First-principles data

[r²SCAN] LaSeCl [Pmmn]: calculated band-gap energy = 2.74 eV
[PBEsol+U] Ca2NF [I41/amd]: calculated band-gap energy = 1.65 eV
[TASK] LaVO4 [I41/a]: calculated band-gap energy = 3.82 eV; vs measured: LaVO4 (P21/c): optical gap = 3.4 eV (roughly, from a Tauc plot that assumes an indirect gap, at room temperature, by diffuse reflectance, on a polycrystal)
[HSE06] LaCd2SnGe [I4mm], on the lattice of LaAg2SnGe: calculated band-gap energy = 0.00 eV
[PBEsol+DMFT] Rh3Zn [Pm-3m]: calculated band-gap energy = 0.00 eV
[r2SCAN50] NaCdP [P63/mmc]: calculated band-gap energy = 3.33 eV
[HSE06] Fe3GaAl2 [P4/mmm] (remark: doubtful: it relaxed to a cell whose proportions differ from the given one's by over 8%): calculated band-gap energy = 0.00 eV
[r2SCAN+rVV10] ordered Mg0.4Zn0.6Se0.8Te0.2 [R3m]: calculated band-gap energy = 1.07 eV
[DD-r2SCANH] Cs2NaGaBr6 [Fm-3m]: calculated band-gap energy = 4.12 eV
[mTASK] GeSbSe3 [R-3], on the lattice of SiSbSe3: calculated band-gap energy = 0.71 eV
[HISS] tetragonal BaTiO3 [P4mm]: calculated band-gap energy = 4.11 eV; vs measured: band gap = 3.2 eV (tetragonal)
[optB88-vdW] antiperovskite Ca3AuN, +2.4% uniaxial strain along [001]: calculated band-gap energy = 0.00 eV
[mBEEF] Rb2HfBr6 [Fm-3m], on the lattice of Rb2HfCl6: calculated band-gap energy = 3.58 eV
[HSE06] ScCuSi [P-62m], on the lattice of ScRuSi: calculated band-gap energy = 0.00 eV
[HSE06] Si2CN4 [Aea2], -1.2% uniaxial strain along [100]: calculated band-gap energy = 5.80 eV
[LDA] AlCu [P6/mmm], -1.2% uniaxial strain along [1-100]: calculated band-gap energy = 0.00 eV; vs measured: unstrained AlCu (body-centered orthorhombic): band gap = 0 eV (metallic, no gap)
[DD-r2SCANH] Li2YLuS4 [I-4m2]: calculated band-gap energy = 3.50 eV
[GGA-PBEsol] Zn6SeSTe4 [I222]: calculated band-gap energy = 0.35 eV
[r2SCAN+SOC] Y2ScPt6Pd3 [C2/m]: calculated band-gap energy = 0.00 eV
[rVV10] LaRhAs [I41md], -2.25% biaxial strain in the (001) plane: calculated band-gap energy = 0.00 eV
[GGA-PBEsol] Sr2SiS4 [Ama2]: calculated band-gap energy = 3.25 eV; vs measured: Sr2SiS4 (P21/m): optical gap = 4.35 eV (roughly, the onset of absorption, at an unstated temperature, by diffuse reflectance, on a powder)
[r²SCAN] Pb3Sn2SeTe4 [R-3m]: calculated band-gap energy = 0.55 eV
[HSE06] γ-MoC [P-6m2], -2% biaxial strain in the (0001) plane: calculated band-gap energy = 0.00 eV; vs measured: unstrained MoC (NaCl type, Fm-3m): band gap = 0 eV (a metal, no gap)
[HSE06] Mn2Ge [P63/mmc], +1% biaxial strain in the (0001) plane, other dimensions held: calculated band-gap energy = 0.00 eV